{"compound": "HfSeH2", "space_group": "R3m", "method": "PBEsol", "calculated width of the largest electronic gap close to E_F [eV]": 0.261, "calculated energy separation between the highest filled and lowest empty states [eV]": 0.261}
{"compound": "Rb2CdNiF6", "space_group": "Fm-3m, no. 225", "method": "PBEsol", "remark": "not the ground state", "compression modulus [GPa]": 73}
{"compound": "Ti5Pd", "space_group": "Cmmm, no. 65", "system": "(100) surface, 4.4 Å thick", "method": "r²SCAN+SOC", "remark": "doubtful: it includes the strain energy of another functional's geometry", "surface energy [J/m^2]": 1.9}
{"compound": "Hf3Se4", "space_group": "P-1, no. 2", "method": "TM", "electronic density of states near the Fermi level (within about 0.4 eV) [states/eV per atom]": 0.509}
{"compound": "W5As4", "space_group": "I4/m, no. 87", "method": "optPBE-vdW", "electronic density of states near the Fermi level (within about 0.2 eV) [states/eV per atom]": 0.405}
{"compound": "Pt3PdNi4", "space_group": "P4mm, no. 99", "system": "(110) surface, 9.5 Å thick", "method": "optB88-vdW", "net magnetic moment μ [μB per atom]": 0.5}
{"compound": "K2Li3AgV2O8", "space_group": "P-4, no. 81", "method": "PBEsol", "remark": "doubtful", "orientationally averaged effective hole mass (harmonic average) [m₀]": 5.032}
{"compound": "Fe5Pt4Pd", "space_group": "P2/m", "system": "(110) surface, 6.9 Å film", "method": "PBEsol", "net magnetic moment μ [μB per atom]": 1.7}
{"compound": "beta-UCdO4", "system": "(010) surface, 14.1 Å thick", "method": "r²SCAN", "surface energy [J/m^2]": 0.4}
{"compound": "ordered In0.6Al0.4P", "space_group": "Cm, no. 8", "system": "neutral Al vacancy defect (site 1 of 2), 30 atoms/cell", "method": "r²SCAN+D3(BJ)", "calculated width of the largest electronic gap close to E_F [eV]": 0.714, "calculated energy separation between the highest filled and lowest empty states [eV]": 0.000, "experimental value": "In0.6Al0.4P (alloy, P63mc): band gap 2.23 eV (nanostructure, 300 K, photoluminescence)"}
{"compound": "ordered In0.5Ga0.5N", "space_group": "Pm, no. 6", "method": "HSE06", "calculated width of the largest electronic gap close to E_F [eV]": 1.323, "calculated energy separation between the highest filled and lowest empty states [eV]": 1.323, "experimental value": "In0.5Ga0.5N (alloy, wurtzite, P63mc): band gap 1.75 eV (film, 295 K, optical absorption)"}
{"compound": "Ta4SnC2As", "space_group": "P-6m2", "method": "HISS", "electronic density of states near the Fermi level (within about 0.2 eV) [states/eV per atom]": 0.289}
{"compound": "GaSiO3", "space_group": "P-31m", "method": "PBEsol", "orientationally averaged effective hole mass (harmonic average) [m₀]": 1.077}
{"compound": "ScTi4Ir5", "space_group": "P4/mmm, no. 123", "method": "r²SCAN", "electronic density of states near the Fermi level (within about 0.2 eV) [states/eV per atom]": 0.739}
{"compound": "beta-Al2TiO5", "system": "Ta substituting for Ti, substitution level 1/6", "method": "DD-RSH-CAM", "calculated width of the largest electronic gap close to E_F [eV]": 4.579, "calculated energy separation between the highest filled and lowest empty states [eV]": 1.408, "total spin magnetic moment of the cell [Bohr magnetons]": 1, "largest on-site spin moment [Bohr magnetons]": 0.378}
{"compound": "CsCl-type CoSi", "space_group": "Pm-3m", "system": "Ta substituting for Co, 1 in 16", "method": "HSE06", "remark": "doubtful", "ΔE_sub [eV]": 2.0}